{"formula": "trigonal Li₂HgSn₂F₁₂", "sg": "No. 149", "xc": "r2SCAN+rVV10", "cell volume per atom [Å3/atom]": 12.3}
{"formula": "Ti2Ga5Ge", "sg": "P-4m2", "xc": "r2SCAN", "cell volume per atom [Å3/atom]": 15.4}
{"formula": "monoclinic Ta₂WSeS₅", "sg": "No. 8", "xc": "r2SCAN+D4", "cell volume per atom [Å3/atom]": 19.6}
{"formula": "TlMg3Te24O52", "sg": "R3", "case": "no spin", "xc": "r2SCAN", "cell volume per atom [Å3/atom]": 14.8}
{"formula": "Mg2SiSe4", "sg": "I-4", "xc": "r2SCAN+rVV10", "cell volume per atom [Å3/atom]": 25.2}
{"formula": "ZnTi3N2", "sg": "P63/mmc", "xc": "r2SCAN", "cell volume per atom [Å3/atom]": 11.9}
{"formula": "trigonal ordered In₀.₅Al₁.₅Te₃", "sg": "No. 144", "xc": "r2SCAN", "cell volume per atom [Å3/atom]": 33.9}
{"formula": "orthorhombic TaRh₆Tl₅", "sg": "No. 65", "xc": "r2SCAN", "cell volume per atom [Å3/atom]": 17.5}
{"formula": "orthorhombic Y₃GaS₂", "sg": "No. 71", "xc": "r2SCAN", "cell volume per atom [Å3/atom]": 22.7}
{"formula": "hexagonal Cs₃Al₂H₃F₆", "sg": "No. 176", "xc": "r2SCAN+rVV10", "cell volume per atom [Å3/atom]": 24.8}
{"formula": "tetragonal RbNbO₃", "sg": "No. 99", "xc": "r2SCAN+rVV10", "cell volume per atom [Å3/atom]": 13.6, "observed": "RbNbO3 (P-1): volume 17.24 Å³/atom (diffraction)"}
{"formula": "cubic LiRuZnSb", "sg": "No. 216", "xc": "r2SCAN+rVV10", "cell volume per atom [Å3/atom]": 15.1}
{"formula": "orthorhombic inverse perovskite Ca₃SiO", "sg": "No. 62", "xc": "HSE06", "cell volume per atom [Å3/atom]": 20.9, "observed": "volume 20.98 Å³/atom (diffraction)"}
{"formula": "ThCoGa", "sg": "C2/m", "xc": "r2SCAN", "cell volume per atom [Å3/atom]": 19.2}
{"formula": "tetragonal KSrIr₃Si₃", "sg": "No. 129", "xc": "r2SCAN+rVV10", "cell volume per atom [Å3/atom]": 19.6}
{"formula": "Mg3WN4", "sg": "P2/c", "xc": "HSE06", "cell volume per atom [Å3/atom]": 10.1}